Experiment gives SrCd (Pm-3m) a volume of 32.07 Å³/atom (diffraction). r2SCAN predicts that cubic SrCd [Pm-3m] has a V/N of 33.0 A^3/atom.

PBEsol predicts that rhombohedral TiTaSi2 [R-3m] has a V/N of 16.2 A^3/atom.

r2SCAN predicts that trigonal Ga2AlP3 [P3m1] has a V/N of 20.6 A^3/atom.

PBE predicts that AlGaSb2 [P-4m2] has a V/N of 30.0 A^3/atom.

PBE+D4 predicts that tetragonal NaS4I [I4_1/amd] has a V/N of 28.2 A^3/atom.

LDA predicts that Pb2MoWO8 [I-4] has a V/N of 14.0 A^3/atom.

PBEsol predicts that hexagonal TaNbN2 [P-6m2] has a V/N of 10.6 A^3/atom.

PET-OMAD-S (machine-learned potential) predicts that half-Heusler ScNiBi [F-43m] has a V/N of 19.5 A^3/atom.

When unstrained SrSe (Fm-3m) is measured, the volume is 30.23 Å³/atom (diffraction). PET-OMAD-S (machine-learned potential) predicts that rock-salt SrSe (ε_[001] = +0.75%, uniaxial) has a V/N of 29.9 A^3/atom.

As measured, CoSi2 (Fm-3m) at ambient pressure has a volume of 12.87 Å³/atom (diffraction). GFN1-xTB (tight binding) predicts that CaF2-type CoSi2 (pressurized to 5 GPa) has a V/N of 13.3 A^3/atom.

As measured, NaO3Br (P213) has a volume of 15.09 Å³/atom (diffraction). PBEsol gives rhombohedral NaO3Br [R3m] a V/N of 15.5 A^3/atom.

GFN1-xTB (tight binding) predicts that tetragonal Ga3AlAs4 [P-4m2] has a V/N of 23.4 A^3/atom.

In the lab, K2S (Fm-3m) shows a volume of 33.65 Å³/atom (diffraction). PBE+D3 predicts that cubic K2S [Fm-3m] has a V/N of 33.6 A^3/atom.

In experiments on AlSb (F-43m), the volume is 28.86 Å³/atom (diffraction). PBE predicts that wurtzite AlSb has a V/N of 30.1 A^3/atom.

LDA predicts that cubic TiRuIrAl [F-43m] has a V/N of 13.4 A^3/atom.

When Pt2Si (I4/mmm) is measured, the volume is 15.49 Å³/atom (diffraction). LDA predicts that alpha-Pt2Si has a V/N of 15.0 A^3/atom.

PET-OMAD-S+D3(BJ) (machine-learned potential) predicts that GaAlP2 [P3m1] (at 4 GPa) has a V/N of 18.9 A^3/atom.

GFN1-xTB (tight binding) predicts that cubic BeTe [F-43m] has a V/N of 21.4 A^3/atom.

Experimentally, Mg (P63/mmc) has a volume of 23.24 Å³/atom (diffraction). PBEsol gives hcp Mg [P6_3/mmc] a V/N of 22.5 A^3/atom.

When HfN (Fm-3m) at ambient pressure is measured, the volume is 11.53 Å³/atom (diffraction). PBE predicts that rock-salt HfN [Fm-3m] (at 4.5 GPa) has a V/N of 11.5 A^3/atom.

When CdTe (F-43m) is measured, the volume is 34.01 Å³/atom (diffraction). LDA gives zinc-blende CdTe a V/N of 33.0 A^3/atom.

GFN1-xTB (tight binding) predicts that tetragonal AlInP2 [P-4m2] has a V/N of 23.8 A^3/atom.

When Mg2FeH6 (Fm-3m) is measured, the volume is 7.38 Å³/atom (diffraction). PBEsol predicts that cubic Mg2FeH6 [Fm-3m] has a V/N of 7.1 A^3/atom.

Measurements on IrGa (Pm-3m) find a volume of 13.55 Å³/atom (diffraction). PBE gives CsCl-type IrGa [Pm-3m] a V/N of 14.3 A^3/atom.